First-principles data

- trigonal Pd2Cd3 [P-3m1, trigonal]: LDA mean atomic volume 18 Å3/atom
- tetragonal Mg3BN3 [P4/mmm, tetragonal], (001) plane strained biaxially by +2%: PET-OMat-S (machine-learned potential) mean atomic volume 11 Å3/atom [experiment: unstrained Mg3BN3 (P63/mmc): volume 12.46 Å³/atom (diffraction)]
- orthorhombic HfScCo [Ima2, orthorhombic]: CHGNet 0.3.0 (machine-learned potential) mean atomic volume 18 Å3/atom
- orthorhombic MgPb2S2Se [Immm, orthorhombic]: r²SCAN mean atomic volume 25 Å3/atom